With r2SCAN+SOC, we obtain for sodium at the lanthanum position (Na_La) in T′-La2CuO4 (1-in-10 replacement) a density of states within about 0.4 eV of the Fermi level of 0.628 states/eV per atom.
Calculations on a neutral Fe vacancy (6-fold site) in MgCr3Fe2O8 (R3m) (28-atom cell) with TASK yield a density of states within about 0.4 eV of the Fermi level of 0.155 states/eV per atom, a spin polarisation near the Fermi level of 99.97 %, a net spin moment of the cell of 12 μB and a largest spin moment on one atom of 4.213 μB.
With optB86b-vdW+U, we obtain for K2CrOF5 (Cmcm) a largest spin moment on one atom of 1.202 μB.
Calculations on Ti4MoBi (C2/m) with DFT-PBEsol yield an elastic Debye temperature of 360.0 K.
Calculations on Sr substituting for Ba in BaCa3Ir (R-3m) (1 in 7) with DFT-HSE06 (remark: doubtful: it includes the strain energy of another functional's geometry) yield a substitution energy of 0.0 eV.
Calculations on a neutral tellurium antisite on the tin site (Te_Sn) (site 3 of 3) in ZrSn3S7Te (P3m1) (36 atoms per supercell, pure elements as reference) with rVV10 yield a defect formation energy of 1.4 eV.
With DFT-HSE06, we obtain for the (100) In6PSb5 surface (C2) (20.4 Å thin film) an electron affinity of 4.1 eV.
With SevenNet-0 (machine-learned potential), we obtain for carbon at the nitrogen position (C_N) (next to 1 Al and 3 Ga) in GaAlN2 (R3m) (1-in-16 replacement) a substitution energy of 3.3 eV.
Calculations on a neutral vacancy on the oxygen sublattice (V_O) (site 2 of 4) in ScCu4Ga3O8 (P2/m) (calculated in a cell of 32 atoms) with DFT-HSE06 yield a calculated widest gap near the Fermi level of 2.577 eV and a calculated gap between filled and empty levels of 2.577 eV.
With DFT-PBEsol, we obtain for the (010) NbPtGe surface (Pnma) (3.9 Å thin film) a calculated band gap of 0.0 eV. Experimentally, bulk NbPtGe (Pnma) has a band gap of 0 eV (metallic, no gap).
With DFT-PBEsol, we obtain for a neutral vacancy on the oxygen sublattice (V_O) in Cd2OTe (I-42d) (32 atoms per supercell, pure elements as reference) a defect formation energy of 2.7 eV.
Calculations on TaCrMo4 (P2/m) with DFT-HSE06 yield a density of states within about 0.4 eV of the Fermi level of 0.429 states/eV per atom.